| Formula | Space group | Case | Method | Remark | Result | expt. |
|---|---|---|---|---|---|---|
| K<sub>4</sub>O<sub>6</sub>SSe | P3m1, trigonal | - | PBE0-1/3 | - | computed band gap 7.25 eV | - |
| Ti3InN | Pm-3m | - | HSE | - | atomic volume 14.4 Å^3/atom | - |
| tetragonal VPd | P4/nmm, No. 129 | - | MS-PBEl | - | density of states N(E) averaged over approximately E<sub>F</sub> ± 0.2 eV 0.915 states/eV per atom | - |
| Cs3Au2Cl | Immm | - | HSE | - | computed band gap 3.07 eV | - |
| kesterite Cu2ZnSnSe4 | I-4 | at 3 GPa | r²SCAN | - | atomic volume 22.2 Å^3/atom | Cu2ZnSnSe4 (I-42m) at ambient pressure: volume = 22.93 Å³/atom (diffraction) |
| ZrSi2-type HfSi<sub>2</sub> | - | - | r2SCAN+SOC | - | atomic volume 16.2 Å^3/atom | volume = 16.23 Å³/atom (diffraction) |
| tetragonal TiZr<sub>2</sub>Si<sub>2</sub> | P4/mbm, No. 127 | - | r²SCAN | - | phonon-limited in-plane resistivity ρ<sub>ab</sub> at 300 K 49.66 micro-ohm cm; phonon resistivity ρ<sub>ph</sub> parallel to c at T = 300 K 45.16 micro-ohm cm; total EPC strength λ 0.376; mean free path l<sub>e</sub> of conduction electrons at 300 K 3.608 nm | - |
| MnZn2CoSe4 | P-42m | -0.75% uniaxial strain along [001] | r²SCAN | - | lowest zone-centre optic mode frequency (negative when imaginary) 64.91 cm-1 | - |
| orthorhombic WAu<sub>2</sub> | Immm, No. 71 | - | GGA-PBEsol | doubtful | density of states N(E) averaged over approximately E<sub>F</sub> ± 0.2 eV 1.140 states/eV per atom; Fermi velocity averaged over the Fermi surface 3.021 10⁵ m/s | - |
| hexagonal BaPd<sub>2</sub>Al<sub>3</sub> | P6/mmm, No. 191 | - | PET-OMAD-S (machine-learned potential) | - | lowest zone-centre optic mode frequency (negative when imaginary) 91.61 cm-1 | - |
| trigonal Cd<sub>5</sub>SnS<sub>4</sub>Te<sub>2</sub> | P3m1, No. 156 | - | r²SCAN | - | m<sub>e</sub>* 0.21 m0 | - |
| LiMg2NS | P4/mmm | - | HSE | - | computed band gap 2.85 eV | - |